Computed values

## CuAu (#187)
AM05 results
volume: 14.5 Å³/atom
observed: CuAu (P4/mmm): volume 14.39 Å³/atom (diffraction)

## TiSiC2 (P63mc)
PBEsol results
volume: 11.5 Å³/atom

## In3Al2N3Sb2 (R3m)
HSE06 results
volume: 19.5 Å³/atom

## SrMgBeN2 (I4mm)
HSE06 results
volume: 14.5 Å³/atom

## PbAg$_{2}$SrCl$_{6}$ (#148), uniaxial [1$\bar{1}$00] strain of -0.75%
HSE06 results
volume: 30.0 Å³/atom

## Sc2TaZn6 (P6/mmm)
MACE-MPA-0 (machine-learned potential) results
volume: 16.3 Å³/atom

## Sc$_{2}$O$_{2}$S (#164), uniaxial [0001] strain of -1.5%
N12 results
volume: 13.0 Å³/atom
observed: unstrained Sc2O2S (P63/mmc): volume 13.43 Å³/atom (diffraction)

## SbS$_{2}$ (#12), (001) plane strained biaxially by -0.5%
optB86b-vdW results
volume: 22.8 Å³/atom